Compound & Space group & Case & experiment & Functional & Remark & Result \\
\hline
Lu1 O3 Y1 & P3m1 & - & - & PBE & - & directional harmonic mean hole mass ⟨1/mh*⟩⁻¹ 0.885 m0 \\
B2 CoAl & Pm-3m & +1% biaxial strain in the (110) plane, other dimensions held & - & PET-MAD-S 1.6 (machine-learned potential) & - & minimum optical phonon frequency ω_min at the Γ point (imaginary modes negative) 335.3 1/cm \\
GaN (gallium mononitride) & - & -1.5% (11-20) biaxial strain & unstrained GaN (2H, P63mc): band gap = 3.4 eV & HSE06@PBE & - & calculated energy band gap 3.08 eV \\
zinc-blende cadmium monosulfide & F-43m & +0.75% (110) biaxial strain & unstrained CdS (phase not stated): electron mass = 0.2 m_e (isotropic) & PBE & - & electron effective mass m* 0.12 m0 \\
B1 Re3 & Cmcm & +2% [100] uniaxial strain & B1 Re3 (Cmcm): a = 2.89, b = 9.313, c = 7.258 Å (diffraction, on the paper's own axes); unstrained B1 Re3 (Cmcm): density = 19.355 g/cm³ (X-ray) & PBE & - & unit cell dimension a 2.961 Å; lattice parameter b 9.349 Å; unit cell dimension c 7.293 Å; density ρ 18.74 g/cc; mean nearest-neighbour distance 2.245 Å; shortest B–neighbor distance in the first coordination shell 2.230 Å \\
CoS2 (cobalt disulphide) & Pa-3 & ferromagnetically ordered & CoS2 (pyrite type, Pa-3): ordered moment = 0.9 μB (for Co, neutron diffraction and NMR) & LDA & - & average DOS within approximately ±0.4 eV of the Fermi level 0.774 states/eV per atom; largest local magnetic moment (spin contribution) 0.007 μB \\
Ag1 Cu4 Ni1 Sn2 & Amm2 & - & - & MACE-MPA-0 (machine-learned potential) & - & incompressibility 104 GPa \\
Bi1 Nb1 O2 & R-3m & - & - & rSCAN & - & average DOS within approximately ±0.2 eV of the Fermi level 0.748 states/eV per atom; mean Fermi speed 3.589 10⁵ m/s \\
B1 C1 Co1 & P-6m2 & external pressure of 3 GPa & - & PBE & - & ΔV/V -1.457 % \\
Mo2SSe2Te & P3m1 & +1% biaxial strain in the (0001) plane & - & PBE+D3(BJ) & without LO-TO splitting & ω_max(Γ) 413 1/cm \\
Al2 Co1 Ru1 & Fm-3m & -2.4% strain along [111], no Poisson relaxation & - & PBE & - & minimum optical phonon frequency ω_min at the Γ point (imaginary modes negative) 219.8 1/cm \\
Bi1 In1 Sb4 Se6 Te3 & - & 2D sheet, biaxially strained in plane by +1.2% & - & r²SCAN+D4 & - & directional harmonic mean hole mass ⟨1/mh*⟩⁻¹ 0.576 m0 \\